DFT results

Cd₃ZnTe₄ (No. 65) was studied in AM05, where its formation enthalpy equals -0.18 eV atom⁻¹.
Experiment gives unstrained WSi2 (I4/mmm) a volume of 13.48 Å³/atom (diffraction). hexagonal WSi₂ (+0.75% (10-10) biaxial strain) was studied in DFT-r2SCAN, where its cell volume per atom equals 13.5 Å³/atom.
Within revPBE, Zn₂As₂O₇ (No. 12) (-1% (010) biaxial strain) is found to have a calculated direct gap Eg,dir of 2.725 eV.
Within DFT-PBEsol, PbZnTe₂ (No. 140) (under 3 GPa) is found to have a cell volume per atom of 25.6 Å³/atom.
Within DFT-PBE, Pb₂ZrNbO₆ (No. 99) ((001) biaxial strain, ε∥ = +2.4%, ε⊥ = 0) is found to have a density of states N(E) averaged over approximately EF ± 0.2 eV of 0.279 states/eV per atom.
Within LDA+U, CuGaSn2O6 (R3) is found to have a calculated electronic band gap of 0.00 eV.
tetragonal BiOBr (No. 129) (uniaxial strain ε = -0.75% along [100]) was studied in r²SCAN+D3(BJ), where its minimum optical phonon frequency ω_min at the Γ point (imaginary modes negative) equals 61.58 cm^-1.
Within DFT-r2SCAN, WMoN₂ (No. 25) (uniaxial strain ε = -0.75% along [010]) is found to have a minimum optical phonon frequency ω_min at the Γ point (imaginary modes negative) of 110.7 cm^-1.
TiSiO₄ (No. 82) was studied in PW91 (remark: without LO-TO splitting), where its highest-frequency Γ mode without LO–TO splitting equals 1058 cm^-1.
Na₂La₂Sn₃O₁₀ (No. 139) was studied in r²SCAN+D3(BJ), where its cell volume per atom equals 13.9 Å³/atom.
Within DFT-PBE, CdZnO₂ (No. 156) (+1% (0001) biaxial strain) is found to have a cell volume per atom of 14.6 Å³/atom.
TaVTe₈ (No. 89) (+1.2% (110) biaxial strain) was studied in DFT-PBE, where its cell volume per atom equals 30.4 Å³/atom.
Within DFT-PBE, Fe2Co4InSb (R-3m) (+2.25% shear strain between [11-20] and [1-100]) is found to have an average nearest-neighbor distance of 2.551 Å, a minimum distance from Fe to its nearest neighbors of 2.532 Å and a longest Fe bond length in the first coordination shell of 3.054 Å.
Within DFT-PBEsol, ScYSi₂O₇ (No. 5) is found to have an average nearest-neighbor distance at the 6-coordinate Y site of 2.267 Å.
Within revTPSS, Y₂Sc₅InN₈ (No. 65) (shear strain of +0.75% between the [010] and [001] directions) is found to have a calculated electronic band gap of 0.45 eV.
La₃Fe₅HfO₁₄ (No. 150) was studied in PBE+U, where its cell volume per atom equals 13.9 Å³/atom.
Measurements on CdSiAs2 (chalcopyrite, I-42d) find a density of 5.117 g/cm³ (X-ray). CdSiAs₂ (No. 156) was studied in DFT (LDA), where its mass density equals 5.074 g cm⁻³, its average nearest-neighbor distance equals 2.395 Å, its unit-cell parameter a equals 4.018 Å, its lattice constant c equals 6.794 Å and its average nearest-neighbor distance at the 4-coordinate As site equals 2.492 Å.
Within PBE0, PbCd₂S₂Se (No. 156) is found to have a calculated direct gap Eg,dir of 2.781 eV.
Within DFT-PBEsol, Pb₂Cd₃S₄Se (No. 44) (+0.75% (001) biaxial strain) is found to have a cell volume per atom of 29.2 Å³/atom.
Within DFT (LDA), SiGe (No. 166) is found to have an elastic constant C33 of 184.4 GPa, an elastic constant C44 of 55.55 GPa, a Poisson's ratio from the Hill-averaged bulk and shear moduli of 0.209, a theoretical Vickers hardness (Hv, empirical model) of 9.298 GPa, an isotropic aggregate VP of 6.428 km/s and an isotropic aggregate VS of 3.897 km/s.
D022 TaAl₃ was studied in DFT-PBE, where its minimum optical phonon frequency ω_min at the Γ point (imaginary modes negative) equals 156.4 cm^-1.
Within DFT-r2SCAN, Zn₆MoWN₈ (No. 6) (+1% (010) biaxial strain) is found to have a calculated electronic band gap of 2.53 eV.
In the lab, NiF2 (P42/mnm) shows an ordered moment of 2 μB (rutile, for Ni). rutile-type NiF₂ was studied in DFT-PBEsol (remark: not the ground state), where its largest local magnetic moment (spin contribution) equals 1.699 μB.
MgSiN₂ (No. 156) was studied in DFT (LDA), where its formation enthalpy equals -1.33 eV atom⁻¹.
MoRu11 (R32) was studied in PET-OMAD-S (machine-learned potential) (remark: without LO-TO splitting), where its highest-frequency Γ mode without LO–TO splitting equals 262 cm^-1.
Within DFT-r2SCAN, Ru₄Pt (No. 164) (-2% (0001) biaxial strain) is found to have a cell volume per atom of 13.6 Å³/atom.
In₂GaPSb₂ (No. 119) (uniaxial strain ε = -2% along [001]) was studied in DFT-r2SCAN (remark: without LO-TO splitting), where its highest-frequency Γ mode without LO–TO splitting equals 288 cm^-1.
In the lab, HfGeO4 (I41/a) shows a volume of 10.34 Å³/atom (diffraction). HfGeO4 (Cmmm) was studied in DFT-PBE, where its cell volume per atom equals 11.4 Å³/atom.
Within DFT (LDA), TaWRu (Amm2) is found to have a density of states N(E) averaged over approximately EF ± 0.2 eV of 0.842 states/eV per atom.
Ge6SSe3Te2 (C2/m) (at 3 GPa) was studied in DFT-r2SCAN, where its longest Te bond length in the first coordination shell equals 2.923 Å and its volume change equals -5.038 %.
Within DFT-PBE, Tm₂NiS₄ (No. 227) is found to have a cell volume per atom of 22.2 Å³/atom.
Experiment gives MnPt3 (Pm-3m) a saturation moment per atom of 1.03 μB (Cu3Au type, 77 K). L12 MnPt₃ was studied in revPBE, where its total magnetic moment per atom equals 1.08 Bohr magnetons per atom.